Calculated properties

With PBE, we obtain for NbP (space group P-6m2) a mean atomic volume of 16 Å3/atom. Calculations on altaite (PbTe) with PET-OMAD-S (machine-learned potential) yield a mean atomic volume of 33 Å3/atom. Experimentally, PbTe (Fm-3m) has a volume of 33.36 Å³/atom (120 K, diffraction). With LDA, we obtain for ordered GeS<sub>0.5</sub>Se<sub>0.5</sub> (space group Pmn2<sub>1</sub>) (-1.2% biaxial strain in the (010) plane) a mean atomic volume of 20 Å3/atom. Calculations on Ba<sub>2</sub>BiTaO<sub>6</sub> (barium bismuth tantalum oxide) (space group P4/mmm) (at 4 GPa) with PBE yield a mean atomic volume of 16 Å3/atom. With PET-MAD-S 1.6 (machine-learned potential), we obtain for W3MoO12 (space group I4mm) (at 6 GPa) a mean atomic volume of 13 Å3/atom. With PBEsol, we obtain for ordered Ba<sub>0.5</sub>Ca<sub>0.5</sub>TiO<sub>3</sub> (space group Fm-3m) a mean atomic volume of 12 Å3/atom. With PBE, we obtain for VWO<sub>5</sub> (vanadium tungsten oxide) (space group I4mm) a mean atomic volume of 17 Å3/atom. With GFN1-xTB (tight binding), we obtain for ordered WS<sub>0.5</sub>Se<sub>1.5</sub> (space group P3m1) a mean atomic volume of 18 Å3/atom.